DFT-PBEsol predicts that BaBiO3 [R3] has a theoretical widest gap near the Fermi level of 1.584 eV and a theoretical gap between filled and empty levels of 1.584 eV.
MN12-SX gives orthorhombic CrAsSe [Pca21, orthorhombic] a theoretical widest gap near the Fermi level of 1.527 eV, a theoretical gap between filled and empty levels of 1.527 eV and a largest spin moment on one atom of 3.327 μB.
DFT-HSE06 predicts that arsenic replacing sulfur in rhombohedral HgIn4P4S [R3m, rhombohedral] (1 in 4) (remark: doubtful: a missing or small moment may come from starting with too little spin, or none) has a theoretical widest gap near the Fermi level of 0.954 eV, a net spin moment of the cell of 0.000 μB and a largest spin moment on one atom of 0.000 μB.
DFT-HSE06 predicts that tantalum replacing germanium in half-Heusler TiPtGe (1 in 8) has a theoretical widest gap near the Fermi level of 0.764 eV, a theoretical gap between filled and empty levels of 0.000 eV, a net spin moment of the cell of 1 μB and a largest spin moment on one atom of 0.224 μB.
DFT-HSE06 predicts that a neutral S vacancy (site 1 of 2) in Zn4S3Te [P-4m2] (32-atom cell) has a theoretical widest gap near the Fermi level of 1.762 eV and a theoretical gap between filled and empty levels of 1.762 eV.
DFT-HSE06 gives triclinic AlZn7S5Te3 [P1, triclinic] (close pair) a theoretical widest gap near the Fermi level of 1.124 eV and a theoretical gap between filled and empty levels of 1.124 eV.
mBEEF predicts that cadmium replacing zinc (site 1 of 6) in triclinic AgZn3InS5 [P1, triclinic] (1 in 12) has a theoretical widest gap near the Fermi level of 1.883 eV and a theoretical gap between filled and empty levels of 1.883 eV.
MS-PBEl gives sulfur replacing oxygen (site 1 of 3) in orthorhombic Y3O4Cl [Cmcm, orthorhombic] (1 in 16) a theoretical widest gap near the Fermi level of 4.351 eV and a theoretical gap between filled and empty levels of 4.351 eV.
HSE06+D3(BJ) predicts that indium replacing tin in rhombohedral Sr2SnI6 [R-3m, rhombohedral] (1 in 4) has a theoretical widest gap near the Fermi level of 0.803 eV, a theoretical gap between filled and empty levels of 0.377 eV and a largest spin moment on one atom of 0.372 μB.
DFT-HSE06 gives orthorhombic ordered Ga0.75Al0.25P [I212121, orthorhombic] a theoretical widest gap near the Fermi level of 2.284 eV and a theoretical gap between filled and empty levels of 2.284 eV.
optB88-vdW predicts that monoclinic lithium indium diphosphate [P21, monoclinic] has a theoretical widest gap near the Fermi level of 4.269 eV and a theoretical gap between filled and empty levels of 4.269 eV.
DFT-HSE06 predicts that Ta substituting for Ge in β-Ge3N4 [P63/m] (1 in 12) (remark: doubtful: a hybrid seldom loses a moment, so this one has probably kept a false state from its start) has a theoretical widest gap near the Fermi level of 3.530 eV, a theoretical gap between filled and empty levels of 0.000 eV, a net spin moment of the cell of 0.000 μB and a largest spin moment on one atom of 0.000 μB.
DFT-HSE06 predicts that a neutral molybdenum-on-sulfur antisite defect (site 2 of 3) in hexagonal Mo3VS6Se2 [P-6m2, hexagonal] (36-atom cell) has a theoretical widest gap near the Fermi level of 0.362 eV, a theoretical gap between filled and empty levels of 0.362 eV, a net spin moment of the cell of 5 μB and a largest spin moment on one atom of 2.141 μB.
DFT-PBEsol predicts that platinum replacing beryllium in B3 beryllium telluride (1 in 16) (remark: doubtful: the moment doesn't fit the electron count, so bands are partly filled on this k-mesh) has a theoretical widest gap near the Fermi level of 1.341 eV and a theoretical gap between filled and empty levels of 0.000 eV. In the lab, undoped BeTe (zinc blende, F-43m) shows a band gap of 2.8 eV (300 K, indirect, optical reflection).
DFT-r2SCAN gives magnesium replacing lithium (4-fold site) in monoclinic ordered K0.4Li0.6I [C2/m, monoclinic] (1 in 9) a theoretical widest gap near the Fermi level of 3.065 eV and a theoretical gap between filled and empty levels of 0.999 eV.
DFT-HSE06 predicts that tin replacing antimony in orthorhombic ordered In0.25Ga0.75P0.75Sb0.25 [Pmm2, orthorhombic] (1 in 4) has a theoretical widest gap near the Fermi level of 0.587 eV and a theoretical gap between filled and empty levels of 0.000 eV.
DFT-HSE06 gives As substituting for O in NiO [R-3m] (1 in 14) a theoretical widest gap near the Fermi level of 2.131 eV and a theoretical gap between filled and empty levels of 0.000 eV. When undoped NiO (R-3m) is measured, the band gap is 4.0 eV (powder, O K-edge x-ray emission and absorption).
r²SCAN+SOC predicts that a neutral phosphorus monovacancy in rhombohedral Cs3Ag3P2 [R-3m, rhombohedral] (32-atom cell) has a theoretical widest gap near the Fermi level of 1.359 eV and a theoretical gap between filled and empty levels of 0.000 eV.
DFT-HSE06 gives KZnP [P-6m2] a theoretical widest gap near the Fermi level of 1.510 eV and a theoretical gap between filled and empty levels of 1.510 eV.
DFT-PBEsol predicts that germanium replacing tin in trigonal Ba3HfSn2O9 [P-3m1, trigonal] (1 in 6) has a theoretical widest gap near the Fermi level of 2.499 eV and a theoretical gap between filled and empty levels of 2.499 eV.
DFT-HSE06 predicts that nitrogen replacing oxygen (4-fold site) in orthorhombic ZnVO3 [Cmcm, orthorhombic] (1 in 18) (remark: doubtful) has a theoretical widest gap near the Fermi level of 1.810 eV.
DFT-PBEsol gives neutral copper at an interstitial site in rhombohedral KZn2BO3Br2 [R32, rhombohedral] (36-atom cell) a theoretical widest gap near the Fermi level of 2.053 eV and a theoretical gap between filled and empty levels of 0.000 eV. Experiment gives undoped KZn2BO3Br2 (R32) an optical gap of 5.93 eV (UV absorption).
DFT-HSE06 predicts that neutral lithium at an interstitial site in hexagonal La3CdAlS7 [P63, hexagonal] (24-atom cell) has a theoretical widest gap near the Fermi level of 3.141 eV and a theoretical gap between filled and empty levels of 0.000 eV.
DFT-r2SCAN predicts that palladium replacing titanium in tetragonal strontium titanate (1 in 8) has a theoretical widest gap near the Fermi level of 1.484 eV and a theoretical gap between filled and empty levels of 1.484 eV. Measurements on SrTiO3 (perovskite, I4/mcm) find a band gap of 3.25 eV (single crystal, 8 K, time-gated photoluminescence).